Calculated properties

r2SCAN+rVV10 run on TaTe₄ [P4/mcc, no. 124] finished: V/N = 29.4 Å^3/atom [experimental value: TaTe4 (P4cc): volume = 28.89 Å³/atom (diffraction)]
r2SCAN meta-GGA run on Ni₃P [I4̄, no. 82] finished: V/N = 10.6 Å^3/atom [experimental value: volume = 10.98 Å³/atom (diffraction)]